In2BPBi2 (I-4m2, #119) | DFT-LDA | atomic volume 27.0 Å^3/atom
Zr2Ir4SnSi (Amm2, #38), 1:1 superlattice | DFT (PBEsol) | atomic volume 16.6 Å^3/atom
Mo2FeCoIr4 (Pmmm, #47), 2:2 superlattice | optPBE-vdW | atomic volume 13.9 Å^3/atom
GdYRu2Pd2 (Imm2, #44), 1:1 superlattice | DFT (PBEsol) | atomic volume 17.7 Å^3/atom
HfTiIr2 (P4/mmm, #123), 1:1 superlattice | DFT (PBEsol) | atomic volume 15.8 Å^3/atom
TaNbCr2C2 (P3m1, #156) | r2SCAN meta-GGA | atomic volume 11.9 Å^3/atom
CsRbH2Te2 (P2_1/m, #11), 2:2 superlattice | HSE06 hybrid DFT | atomic volume 38.7 Å^3/atom
Cu2InGaO4 (R-3m, #166), 1:1 superlattice | r2SCAN meta-GGA | atomic volume 12.3 Å^3/atom
A15 Mo3Si (Pm-3n) | DFT (PBEsol) | atomic volume 14.4 Å^3/atom; vs measured: volume 14.58 Å³/atom (diffraction)
AgGaSe2 (P-4m2, #115) | DFT (PBEsol) | atomic volume 24.3 Å^3/atom; vs measured: AgGaSe2 (I-42d): volume 24.26 Å³/atom (diffraction)
FePtCo2Mn8 (Pm, #6) | MACE-MPA-0 (machine-learned potential) | atomic volume 11.8 Å^3/atom
Nb2V2Pt (P2/m, #10), 1:1 superlattice | PET-MAD-S 1.6 (machine-learned potential) | atomic volume 15.6 Å^3/atom
In2Cu5Ir5 (P2/c, #13), 2:2 superlattice | r2SCAN meta-GGA | atomic volume 14.5 Å^3/atom
L10 TiIr | r2SCAN meta-GGA | atomic volume 14.9 Å^3/atom; vs measured: volume 15.21 Å³/atom (diffraction)
RbKAuP (Ama2) | HSE06 hybrid DFT | atomic volume 30.3 Å^3/atom
Ta5Ru (Cmmm) | HSE06 hybrid DFT | atomic volume 17.1 Å^3/atom
Ag2ZnCdInGa (Pm), 2 + 2 superlattice | r2SCAN meta-GGA (remark: doubtful: the cells may differ in a second way, such as a distortion that only some of them made, so their differences needn't come from the stated change) | atomic volume 18.8 Å^3/atom
Ba2AlGaSn2H2 (P3m1, #156), 2:2 superlattice | DFT (PBEsol) | atomic volume 23.4 Å^3/atom
Hf2Zr2MnFe3 (P4mm, #99), 2:2 superlattice | HSE06 hybrid DFT (remark: doubtful) | atomic volume 17.2 Å^3/atom
Nb2RuCo3 (R-3m, #166) | PET-OMat-S (machine-learned potential) | atomic volume 13.4 Å^3/atom
NiPtCu6 (I4mm, #107), 1:1 superlattice | r2SCAN meta-GGA | atomic volume 11.9 Å^3/atom
ZnCdSe2 (R3m, #160), 2:2 superlattice | DFT (PBEsol) | atomic volume 25.2 Å^3/atom
Ir2GaGe (Pmc2_1, #26), 1:1 superlattice | PET-OMat-S (machine-learned potential) | atomic volume 15.5 Å^3/atom
MgCrN2 (P6_3/mmc, #194) | PET-OMat-S (machine-learned potential) | atomic volume 8.6 Å^3/atom